Computed values

With a learned potential, we obtain for Ti₄RuOs₃ (No. 229) (pair: Os Ru) a minimum MLIP antisite pair formation energy (cells relaxed with the MLIP, not with DFT) of 0.00 eV and a MLIP energy of the most stable alternative ordering relative to the crystal (smallest cells, or any cell if clearly below the crystal, relaxed with the MLIP but not DFT) of 0.0 meV/atom. With r2SCAN+rVV10, for the best-conducting or the mean polarisation, we obtain for B2 ScCu (Pm-3m) (remark: above a zero of ε1 at 2.38 eV that is too damped to count) a lowest plasmon energy for the electric field along the most conductive direction or averaged over directions of 13.12 eV. Calculations on CaAsPO₆ (No. 188) with r2SCAN yield a high-frequency dielectric constant ε∞ (r2SCAN) of 3.21. With Boltzmann equation in the hybrid HSE06, we obtain for LaSeS (No. 14) (temperature: 300) (remark: k-mesh untested) a HSE06 lattice thermal conductivity κ_lat at 300 K, averaged over x, y and z of 2.22 W/m·K, a smallest principal value of the HSE06 BTE lattice thermal conductivity tensor at 300 K of 2.07 W/m·K and a ratio of largest to smallest principal lattice thermal conductivity at 300 K from the phonon Boltzmann equation at the HSE06 level of 1.13. With ensemble Monte Carlo (on r2SCAN's valleys corrected by HSE06, with an input set by hand), we obtain for MgZn₂Se₂S (No. 156) (bands: hse06, direction: fastest, kelvin: 300, field: 100, length: 50, mass: 0.1) (remark: with an input chosen by hand) a maximum electron drift velocity of 2.33 10⁷ cm/s, an electric field to reach 90% of the maximum electron drift velocity of 28 kV/cm, a field strength at which the electron drift velocity vd peaks of 36 kV/cm, a (v_peak − vd(2E_peak))/v_peak for electrons of 38 %, a v_drift (electrons, F = 100 kV/cm) of 1.14 10⁷ cm/s and an average electron energy at 100 kV/cm of 1.031 eV. Calculations on InSb₂S₄Cl (No. 12) with HSE06 yield a computed band-gap energy of 1.99 eV. With r2SCAN, we obtain for MgCo2 (Fd-3m) a density of 5.97 g cm⁻³, an atomisation energy per atom of 3.69 eV/atom and a total density of states (TDOS) at EF of 0.67 per eV per atom. With HSE06, we obtain for CaAl2Si2-type BaCd2As2 (P-3m1) a computed band-gap energy of 0.98 eV. Measurements on it find a band gap of 0.4 eV (CaAl2Si2-type trigonal, ceramic, four-probe electrical resistivity versus temperature).